DFT results

crystal, symmetry, system, experimental value, method, result
Ni5 Pd1 Pt4, #123, "(101)-oriented surface, 10.6 Å thick film", -, HSE06 hybrid DFT, magnetic moment 0.79 μB per atom
Cu2 Ga1 Pt5, #55, -, -, GGA-PBEsol, density of states within about 0.4 eV of the Fermi level 0.635 states/eV per atom
lithium oxide (Li2O), #136, "sulfur incorporated on the oxygen sublattice (S(O)), substitution level 1/8", undoped Li2O (Fm-3m): band gap 8.0 eV (single crystal), r2SCAN meta-GGA, computed widest gap near the Fermi level 3.530 eV; computed gap between filled and empty levels 3.530 eV
Cu1 Pd3 Zn1, #63, "(001)-oriented surface, 8.1 Å thick film", -, r2SCAN meta-GGA, work function 4.85 eV
Al1 Fe1 Ru2, #166, "manganese incorporated on the ruthenium sublattice (Mn(Ru)), substitution level 1/16", -, GGA-PBEsol, lattice constant a 4.164 Å; lattice constant c 10.21 Å; mean distance from the doped site to its 8 nearest neighbours 2.533 Å; change in volume per atom -0.502 %
In2 Lu1 Ni1, #63, -, -, SOGGA, volume 19.3 Å³ per atom
Ca2YAg, P4mm, "(110) surface, 7.7 Å film", -, MGGAC, work function 2.96 eV
monoclinic hafnia, -, "(100)-oriented surface, 15.1 Å thick film", -, DFT-LDA, ionization energy 7.58 eV
Au1 Ni4, #12, -, -, r2SCAN meta-GGA, lattice constant a 4.325 Å; lattice constant b 13.32 Å; lattice constant c 2.626 Å; density 11.93 g/cm³; mean distance to the nearest neighbour 2.438 Å; mean distance from Au to its 12 nearest neighbours 2.663 Å
ordered In0.375Ga0.125Al0.5As, #6, "neutral indium antisite on the aluminum site (In(Al)) (site 2 of 4), 32-atom supercell", -, r2SCAN meta-GGA, mean outward shift of the defect site's first shell of neighbours 0.137 Å; largest shift of a host atom 0.141 Å
Al2 Ni1 Sr1, #63, "silicon incorporated on the aluminum sublattice (Si(Al)), substitution level 1/16", -, r2SCAN meta-GGA, density of states within about 0.4 eV of the Fermi level 0.474 states/eV per atom
La2 P1 Sr1, #160, "(11-20)-oriented surface, 4.1 Å thick film", -, HSE06 hybrid DFT, computed band gap 0.00 eV
Rh3 Sn5 Y2, #36, "cadmium incorporated on the tin sublattice (Cd(Sn)) (site 2 of 5), doped with 10% cadmium", -, rev-vdW-DF2, density of states within about 0.4 eV of the Fermi level 0.514 states/eV per atom
Cl1 Gd1 O4 W1, #12, "selenium incorporated on the chlorine sublattice (Se(Cl)), substitution level 1/4", -, GGA-PBEsol, computed widest gap near the Fermi level 0.781 eV; computed gap between filled and empty levels 0.347 eV
Pb1 Sr3 Te4, #123, "(110)-oriented surface, 6.6 Å thick film", -, PET-OMAD-S (machine-learned potential), surface energy 0.25 J/m²
EuHBr, P4/nmm, -, "a = 4.193 Å (powder, Guinier X-ray diffraction)", GGA-PBEsol, lattice constant a 4.053 Å; lattice constant c 7.070 Å; density 6.658 g/cm³; mean distance to the nearest neighbour 2.637 Å; shortest distance between two atoms 2.412 Å